DFT results

- MnVC2 (Amm2, #38): r2SCAN (remark: doubtful) magnetization M 0.41 μ_B/atom
- Cu4V3SbO8 (C2/m): r2SCAN magnetization M 0.12 μ_B/atom
- MnCo7 (Cmm2, #35), [100] axis strained uniaxially by +2%: PBE magnetization M 1.71 μ_B/atom
- VPF (Cmmm, #65), using the NbPF cell parameters: PBEsol magnetization M 0.44 μ_B/atom
- FeMnNi2 (P3m1, #156), using the FePtNi2 cell parameters: PBE magnetization M 1.86 μ_B/atom
- TaMnFe (Amm2, #38), [100] axis strained uniaxially by -1%: PBEsol magnetization M 0.03 μ_B/atom
- Co5Pd (Amm2, #38), under biaxial strain of +3% in the (001) plane: AM05 magnetization M 1.47 μ_B/atom
- SrNiSi2O6 (C2/c), on the lattice of CaNiSi2O6: PBEsol magnetization M 0.20 μ_B/atom
- MnB2VO6 (R-3, #148), shear strain of +2.25% between the [11-20] and [1-100] directions: vdW-DF-C09 magnetization M 0.60 μ_B/atom
- CoFe (R-3m): rSCAN (remark: doubtful: it relaxed to a cell whose proportions differ from the given one's by over 8%) magnetization M 2.34 μ_B/atom [experiment: Fe0.5Co0.5 (Pm-3m): saturation moment per atom = 2.42 μB (magnetization)]
- K6TiVO7 (Pc, #7): PBE+U magnetization M 0.07 μ_B/atom
- Bi2RuAlO6 (P4/mmm, #123): PBE (remark: doubtful) magnetization M 0.07 μ_B/atom
- MnSn2 (I4/mcm): PBEsol magnetization M 0.69 μ_B/atom
- Sr2CoF6 (Cmce, #64): PBE+U magnetization M 0.33 μ_B/atom
- Cu2SiO4 (I41/amd, #141), +1.5% axial strain along [001] at fixed cross-section: PBEsol magnetization M 0.26 μ_B/atom
- HfTiV2O8 (P2, #3): rVV10 magnetization M 0.17 μ_B/atom